First-principles data

* PbSrHf2O6 (space group P4/mmm), on the lattice of BaSrHf2O6: revPBE calculated smallest direct gap 3.233 eV
* Na<sub>3</sub>NbSe<sub>4</sub> (space group I-43m, No. 217): DFT (r2SCAN) calculated smallest direct gap 1.581 eV
* zincblende ZnSe (space group F-43m, No. 216): PBEsol+D3(BJ) bulk modulus 71 GPa [experiment: bulk modulus = 62 GPa (zincblende, ultrasonic)]
* vacancy-ordered double perovskite Cs<sub>2</sub>SnCl<sub>6</sub>, -3% biaxial strain in the (001) plane: DFT-PBEsol energy relative to the unstrained cell 3.790 meV/atom, mean in-plane stress, positive in tension -0.695 GPa
* Zn<sub>2</sub>AsI (space group R-3m, No. 166): PET-MAD-S 1.6 (machine-learned potential) lowest optical phonon at the zone centre (negative if imaginary) -49.40 cm⁻¹
* macedonite (PbTiO<sub>3</sub>): DFT-PBE (remark: doubtful: it relaxed to a cell whose proportions differ from the given one's by over 8%) volume 14 Å³ per atom [experiment: volume = 12.67 Å³/atom (158 K, diffraction)]
* Sr2Ti2Sb2OF2 (space group I4/mmm), +1% biaxial strain in the (001) plane: DFT-PBE lattice constant a 4.153 Å, lattice constant c 21.06 Å, density 5.197 g/cm³, mean distance to the nearest neighbour 2.449 Å, shortest distance from F to its first shell of neighbours 2.506 Å, longest distance from F to its first shell of neighbours 2.506 Å [experiment: unstrained Sr2Ti2Sb2OF2 (I4/mmm): a = 4.109 Å]
* simple cubic Ge (space group Pm-3m, No. 221): DFT (LDA) volume 19 Å³ per atom [experiment: Ge (Fd-3m): volume = 22.63 Å³/atom (298 K, diffraction)]
* Li<sub>5</sub>BiO (space group F-43m, No. 216), at 4 GPa: PBE+D3(BJ) hole mass (harmonic mean over directions) 0.166 m_e
* ordered Sc<sub>0.5</sub>In<sub>0.5</sub>N (space group P-3m1, No. 164), +2.4% uniaxial strain along [0001]: DFT-PBE (remark: doubtful) static dielectric constant 54
* spinel GeFe<sub>2</sub>O<sub>4</sub>, spins ferromagnetic: DFT (r2SCAN) (remark: doubtful: it includes the strain energy of another functional's geometry) formation energy -1.6 eV per atom
* GaP (space group P-6m2, No. 187): SCAN (remark: doubtful: it includes the strain energy of another functional's geometry) formation energy 0.2 eV per atom [experiment: GaP (zincblende, F-43m): formation enthalpy = -100.2 kJ/mol (298 K)]
* InGa<sub>2</sub>PBi<sub>2</sub> (space group I-4m2, No. 119), +3% biaxial strain in the (001) plane: rev-vdW-DF2 density of states within about 0.2 eV of the Fermi level 0.163 states/eV per atom
* Na3PS4 (space group I-42m): DFT-PBE volume 26 Å³ per atom [experiment: Na3PS4 (P-421c): volume = 21.44 Å³/atom (300 K, diffraction)]
* PdAuAgIn (space group F-43m), -1.5% biaxial strain in the (111) plane: MACE-MPA-0 (machine-learned potential) volume 18 Å³ per atom
* InS, sheet, +0.75% uniaxial strain in its plane, at right angles to a shortest lattice vector: HSE06@PBE electron affinity 4.1 eV
* GeNbO4 (space group R-3m): DFT-PBEsol density of states within about 0.2 eV of the Fermi level 0.266 states/eV per atom
* W<sub>6</sub>AlSiC<sub>4</sub> (space group P-6m2, No. 187), -2% uniaxial strain along [1-100]: DFT-PBEsol volume 12 Å³ per atom
* Sn<sub>2</sub>SO<sub>5</sub> (space group C2/m, No. 12): SCAN formation energy -1.5 eV per atom
* Y2MnCoO6 (space group P-6m2), +2% biaxial strain in the (11-20) plane: DFT-PBE (remark: not the ground state) net magnetic moment 0.6 μB per atom
* BiSbAs2O8 (space group Pm), +2% uniaxial strain along [001]: rVV10 lattice constant a 4.788 Å, lattice constant b 7.237 Å, lattice constant c 5.314 Å, density 5.524 g/cm³, mean distance to the nearest neighbour 1.792 Å, shortest distance from O to its first shell of neighbours 1.701 Å
* fcc Th, started as fcc: DFT-PBEsol density of states within about 0.2 eV of the Fermi level 1.361 states/eV per atom, mean Fermi velocity 6.390 10⁵ m/s, shear modulus (Hill average) 41.71 GPa, Young's modulus (Hill average) 101.3 GPa, elastic constant C11 88.92 GPa, elastic constant C12 44.32 GPa [experiment: shear modulus = 28 GPa (298 K), Young's modulus = 68.9 GPa (298 K, wrought, annealed), C11 = 75.3 GPa (single crystal, 300 K, ultrasonic resonance and pulse-echo), C12 = 48.45 GPa (single crystal, 200 K)]
* SnAl<sub>2</sub> (space group Immm, No. 71), -0.8% biaxial strain in the (010) plane: DFT-PBE (remark: doubtful) energy relative to the unstrained cell 1.036 meV/atom
* Ti<sub>4</sub>VCN<sub>4</sub> (space group Immm, No. 71), +1.6% biaxial strain in the (001) plane: DFT (r2SCAN) density of states within about 0.2 eV of the Fermi level 0.489 states/eV per atom, energy relative to the unstrained cell 8.951 meV/atom, mean in-plane stress, positive in tension 9.463 GPa